Formula; Space group; Case; Method; Remark; Result; measured
C15 HfV₂; #227; -; vdW-DF-cx; -; volume 15.7 Å³ per atom; volume = 16.97 Å³/atom (diffraction)
D03 Fe₃Ga; -; -; AM05; -; spin moment of Fe 2.41 μB; ordered moment = 2.18 μB (for Fe, 298 K, site D)
CsSc(SeO₃)₂; #62; structure relaxed at the r²SCAN level; LC-ωPBE; -; calculated least direct gap 11.42 eV; optical gap = 5.2 eV (298 K, UV-vis diffuse reflectance)
TiRh3; Pm-3m; -; HSE; -; formation energy -0.79 eV per atom; -
zinc-blende mercuric telluride; -; -; AM05; -; "elastic constant C33 50.3 GPa; elastic constant C44 21.9 GPa; elastic constant C66 21.9 GPa"; C44 = 20.4 GPa (single crystal, 290 K)
CsCl-type ruthenium aluminide; -; -; r²SCANh; -; "elastic constant C33 360 GPa; elastic constant C44 136 GPa; elastic constant C66 136 GPa"; -
BaV₆O₁₁; #194; -; revPBE; -; volume 11.1 Å³ per atom; -
gamma-cuprous chloride; -; -; r²SCAN-L; without LO-TO splitting; highest zone-center phonon 145 cm⁻¹; highest zone-centre phonon = 166 cm⁻¹ (4.2 K, inelastic neutron scattering)
orthorhombic lanthanum scandate; -; -; AM05; -; volume 13.1 Å³ per atom; volume = 13.31 Å³/atom (diffraction)
chalcopyrite cadmium tin phosphide; -; -; HSE06+D3; -; electronic permittivity 9.47; electronic permittivity = 10 (chalcopyrite, 300 K, unpolarized, infrared)
chalcopyrite cadmium silicon arsenide; -; -; revPBE; -; calculated band gap 0.34 eV; band gap = 1.52 eV (chalcopyrite, 300 K, direct, undoped)
bismuth oxyselenide (Bi₂O₂Se); #139; -; HSEsol; of the electrons alone, at long wavelengths; "refractive index 3.25; birefringence 0.402"; -